Simulation summary

With PBE+D3(BJ), we obtain for Nb1 Se2 Ta1 Te2 (P-6m2, no. 187) a lattice constant a of 3.510 Å and a lattice constant c of 13.09 Å.
Calculations on the neutral niobium vacancy (3-fold site) in N6 Nb2 Ta3 V1 (P3, no. 143) (cell size N_atoms = 36) with r2SCAN yield a density of states within about 0.4 eV of the Fermi level of 0.240 states/eV per atom.
With PBE, we obtain for Co1 Ni1 Si4(0 0 1) (C2/m, no. 12) (12.9 Å slab) (remark: doubtful: it includes the strain energy of another functional's geometry) a surface energy of 1.69 J/m².
With LDA, we obtain for Ge2 Si1 Sn1 (Cm, no. 8) an energy of formation of 0.05 eV per atom.
With PBE+D3, we obtain for Bi8 Se1 Te5 (P2/m, no. 10) (remark: doubtful: it includes the strain energy of another functional's geometry) an energy of mixing from Bi4Te3 and Bi4Se3 in the R-3m structure of 0.307 meV/atom.
Calculations on a 2D sheet of S1 Se2 Sn2 Te1 (Pm, no. 6) (number of layers: 1) with LDA (remark: doubtful) yield a work function of 5.70 eV.
Calculations on Li substituting for Mg (site 4 of 4) in MgS (P63mc) (1 in 24) with r2SCAN (remark: doubtful) yield a net spin moment of the cell of 0.999 μB.
As measured, SnS (Fm-3m) has a volume of 24.39 Å³/atom (diffraction). Calculations on rock salt SnS with r2SCAN yield a volume of 24.3 Å³ per atom.
With PBEsol, we obtain for C2 Pb1 Si1(11-20) (R3m, no. 160) (10.2 Å slab) a mean distance to the nearest neighbour of 1.887 Å, a distance between the film's outermost nuclei of 10.24 Å and a shortest distance between two atoms of 1.390 Å.
With revPBE, we obtain for the (11-20) surface of Al2PAs (R3m) (13.8 Å film) (remark: doubtful: it includes the strain energy of another functional's geometry) a surface energy of 0.69 J/m².
With LDA, we obtain for a thin film exposing the (001) face of Al5 Cu1 (approx. thickness: 13 Å, orientation: {111} (parent cubic basis), substitution: Mg for outermost Al) (remark: doubtful) a density of states within about 0.2 eV of the Fermi level of 0.361 states/eV per atom.
With r2SCAN+rVV10, we obtain for O12 Si3 Sn1 Ti2 (P1, no. 1) a mean electron mass of 1.20 electron masses.
With PET-OMat-S (machine-learned potential), we obtain for a neutral Si vacancy (next to 6 Ir and 3 Ti) in Ti3Ir3GeSi2 (P3) (27-atom cell, from the pure elements) a defect formation energy of 1.73 eV.
Calculations on NbOBrI (C2) with LDA (remark: doubtful) yield a hole mass (harmonic mean over directions) of 3.802 m_e.
Calculations on tantalum-site niobium (site 1 of 2) in Li1 Na1 O6 Ta2 (R3, no. 146) (1 in every 8 substituted) with HSE06@PBE yield a calculated widest gap near the Fermi level of 5.159 eV and a calculated gap between filled and empty levels of 5.159 eV.
Calculations on FeB-type TiB with PBEsol yield a density of states within about 0.4 eV of the Fermi level of 0.533 states/eV per atom.